compound, symmetry, experimental value, method, result
K3AlP2, #72, -, HSE06 hybrid DFT, computed bandgap energy 1.61 eV
ScHfFe4, #216, -, r2SCAN meta-GGA, net magnetization 1.17 μ_B/atom
Tl2OsBr6, #139, -, r2SCAN+rVV10, net magnetization 0.00 μ_B/atom
YTiGe3, #194, -, optB86b-vdW, density 6.15 g/cm³; decomposition energy ΔE_d (compound minus competing phases) 44 meV atom⁻¹; electronic density of states at the Fermi level N(E_F) 0.25 per eV per atom
GdPd2Al3, P6/mmm, -, DFT (PBE), heat of formation -0.84 eV per atom
Gd2CuS4, #12, -, DFT (PBE), density 5.44 g/cm³; cohesive energy of the solid 4.76 eV per atom
N3S4Cl, P21/m, -, HSE06 hybrid DFT, computed bandgap energy 2.35 eV
VMnB4, #187, -, r2SCAN meta-GGA, density 5.03 g/cm³; decomposition energy ΔE_d (compound minus competing phases) 314 meV atom⁻¹; cohesive energy of the solid 5.70 eV per atom; electronic density of states at the Fermi level N(E_F) 0.35 per eV per atom
NaCrO2(SO4), #12, -, r2SCAN+U, heat of formation -1.79 eV per atom
KFe4Bi12, #204, -, r2SCAN meta-GGA, maximum magnetic moment on an individual atom 2.80 μ_B; magnetic polarization J 0.24 T; absolute DOS spin polarization at E_F 26 %; energy change from FM to the most stable non-FM ordering 9 meV per magnetic atom
Li2EuCu2, #139, -, r2SCAN meta-GGA, density 5.02 g/cm³; decomposition energy ΔE_d (compound minus competing phases) 63 meV atom⁻¹; cohesive energy of the solid 2.63 eV per atom; electronic density of states at the Fermi level N(E_F) 0.55 per eV per atom
NaEuTa2O6, #225, -, r2SCAN meta-GGA, bulk modulus B_0 210 GPa
GdBi2O4F, #10, -, r2SCAN meta-GGA, computed bandgap energy 1.65 eV
MgB2O4, C2/c, -, PBE0, DFT-PBE0 energy gap E_g 7.80 eV
CsTl4Cl5, #83, -, DFT (PBE), density 5.92 g/cm³; decomposition energy ΔE_d (compound minus competing phases) 51 meV atom⁻¹; cohesive energy of the solid 2.78 eV per atom
Na2(N3)F, R-3m, -, HSE06 hybrid DFT, computed bandgap energy 5.44 eV
GdPdAs, #186, -, r2SCAN meta-GGA, density 9.20 g/cm³; decomposition energy ΔE_d (compound minus competing phases) -8 meV atom⁻¹; cohesive energy of the solid 4.93 eV per atom; electronic density of states at the Fermi level N(E_F) 0.16 per eV per atom
PdPt4Ga3, #55, -, DFT (PBE), density 14.92 g/cm³; cohesive energy of the solid 4.79 eV per atom; electronic density of states at the Fermi level N(E_F) 0.39 per eV per atom
La2InAs, #63, -, r2SCAN meta-GGA, net magnetization 0.00 μ_B/atom
CrOCl2, #71, -, r2SCAN+U, density 3.08 g/cm³; decomposition energy ΔE_d (compound minus competing phases) 108 meV atom⁻¹; electronic density of states at the Fermi level N(E_F) 0.15 per eV per atom
Pt2Al, Fm-3m, "Pt2Al (Pmma): formation enthalpy = -264 kJ/mol, or -0.9121 eV/atom (quoted from the de Boer 1988 and Pretorius 1991 compilations)", DFT (PBE), heat of formation -0.80 eV per atom
Cs2CuRhI6, #225, -, r2SCAN meta-GGA, net magnetization 0.00 μ_B/atom
ordered Rb0.5Na0.5InTe2, #97, -, r2SCAN meta-GGA, ion-clamped dielectric constant (r²SCAN) 7.13
Y6NiTe2, P-62m, -, DFT (PBE), mean atomic volume 26.8 A^3/atom